Experiment gives unstrained GeO2 (rutile, P42/mnm) a band gap of 4.68 eV (10 K, optical absorption). With DFT (LDA), we obtain for argutite (germanium dioxide) (-0.8% strain applied along the [001] axis) a theoretical lowest direct bandgap of 1.340 eV. With DD-r2SCANH, we obtain for zinc cyanamide [I-42d] (-0.5% strain applied along the [110] axis) a theoretical lowest direct bandgap of 6.541 eV. With DFT-PBEsol, we obtain for Ba2NCl [R-3m] a theoretical lowest direct bandgap of 0.896 eV. With DFT-HSE06, we obtain for WMoNaCs3O8 [P3m1] (-0.5% (0001) biaxial strain) a theoretical lowest direct bandgap of 6.242 eV.